First-principles data

A sheet of SnPtS4 was studied in WC, where its electron affinity equals 4.89 eV.
Within PBE+U, orthorhombic Sr4Mn2V2O9 [Fmmm, No. 69] is found to have a volume of 14.7 Å³ per atom.
tetragonal thorium disilicide (ThSi2) [I4_1/amd, No. 141] was studied in GGA-PBEsol, where its elastic stiffness constant C33 equals 170.5 GPa, its elastic stiffness constant C44 equals 51.56 GPa, its Poisson's ratio (Voigt–Reuss–Hill average) equals 0.301, its polycrystalline P-wave velocity equals 4.845 km s⁻¹, its shear sound speed (polycrystalline) equals 2.587 km s⁻¹ and its Debye characteristic temperature from elastic data equals 317.1 K.
zinc-blende cadmium telluride was studied in GGA-PBEsol, where its GH equals 14.58 GPa, its polycrystalline Young's modulus (Hill) equals 39.21 GPa, its elastic stiffness constant C11 equals 53.75 GPa, its elastic stiffness constant C12 equals 36.13 GPa and its elastic stiffness constant C44 equals 20.44 GPa. In the lab, CdTe (F-43m) shows a shear modulus of 14.2 GPa, a Young's modulus of 37.3 GPa, a C11 of 53.3 GPa (single crystal, 293 K, ultrasonic), a C12 of 36.81 GPa (zincblende, 298 K) and a C44 of 19.94 GPa (zincblende, 298 K).
Within PET-OMAD-S (machine-learned potential), tetragonal molybdenum phosphide (MoP) [I4_1md, No. 109] is found to have a volume of 14.2 Å³ per atom. As measured, MoP (P-6m2) has a volume of 14.35 Å³/atom (diffraction).
Cu2PtNi [P3m1] was studied in PW91 (remark: doubtful: it includes the strain energy of another functional's geometry), where its formation energy from the elements equals 0.01 eV atom⁻¹.
MoAg [Cmmm] was studied in RPBE, where its density of states N(E) averaged over approximately EF ± 0.2 eV equals 0.726 states/eV per atom and its Fermi-surface average of vF equals 5.455 10⁵ m/s.
monoclinic TaW2Mo [C2/m, No. 12] (C2/m atomic arrangement with 44% mixed pairs) was studied in EAM (force field), where its volume equals 16.3 Å³ per atom.
Within PBE+U, orthorhombic Ca4Ni6SO16 [Fmm2, No. 42] is found to have a net magnetic moment μ of 0.00 μ_B/atom.
Within GGA-PBE, orthorhombic Ru3Co5 [Pmm2, No. 25] ((010) plane strained biaxially by -1.5%) is found to have a density of states N(E) averaged over approximately EF ± 0.2 eV of 1.439 states/eV per atom.
Within DFT-LDA, orthorhombic Zn3CTe [Pmmm, No. 47] (P = 16 GPa) is found to have a volume of 14.4 Å³ per atom.
orthorhombic ordered Ga0.25Sc0.75N [Pmm2, No. 25] was studied in HSE06 hybrid DFT, where its calculated min. direct gap equals 2.333 eV.
Within GGA-PBE, trigonal aluminium arsenate (AlAsO4) [P3_121, No. 152] is found to have a lattice constant a of 5.137 Å, a cell parameter along the c axis of 11.48 Å, a calculated density of 3.150 g/cm³ and a mean distance to the closest neighbouring atom of 1.724 Å. In the lab, it shows a = 5.028, c = 11.228 Å (low-quartz type, single crystal, 300 K, single-crystal X-ray diffraction) and a density of 3.25 g/cm³ (trigonal, 298 K).
Mn3Fe3Ga2 [Amm2] (+3% biaxial strain in the (010) plane, other dimensions held) was studied in GGA-PBEsol, where its net magnetic moment μ equals 1.31 μ_B/atom.
Within GGA-PBE, Ga2AlN3 [I-4m2] (+3% shear strain between [100] and [001]) is found to have a calculated bandgap energy of 2.40 eV. In experiments on Ga2AlN3 (alloy, P63mc), the band gap is 4.09 eV (film, photoluminescence peak).
Al4P3As [P-4m2] (+2.25% biaxial strain in the (001) plane) was studied in GGA-PBE, where its calculated bandgap energy equals 1.35 eV.
Within PET-OMat-S (machine-learned potential), orthorhombic zirconium nitride bromide (ZrNBr) [Cmmm, No. 65] (P = 6 GPa) is found to have a volume of 18.5 Å³ per atom. Experiment gives ZrNBr (Pmmn) at ambient pressure a volume of 21.37 Å³/atom (diffraction).
tetragonal In2AlSb3 [I-4m2, No. 119] (+1% biaxial (001) strain at constant perpendicular cell length) was studied in r2SCAN meta-GGA, where its calculated bandgap energy equals 0.49 eV.
Within HSE06@PBE, tetragonal Sr2HfPbO6 [I4/m, No. 87] is found to have a calculated min. direct gap of 3.784 eV.
PbAl2SnO6 [R3] was studied in GGA-PBE, where its volume equals 11.3 Å³ per atom.
orthorhombic ordered W0.25Mo0.75Te2 [Imm2, No. 44] was studied in DFT-LDA, where its formation energy from the elements equals -0.17 eV atom⁻¹.
Within GGA-PBE, Sc2AlSb3 [P-6m2] is found to have a volume of 25.3 Å³ per atom.
Within MACE-MPA-0 (machine-learned potential), cubic KSrNbTaO6 [F-43m, No. 216] is found to have a compression modulus of 168 GPa.
rhombohedral LiPO2 [R-3m, No. 166] was studied in HSE06@PBE, where its calculated min. direct gap equals 2.557 eV.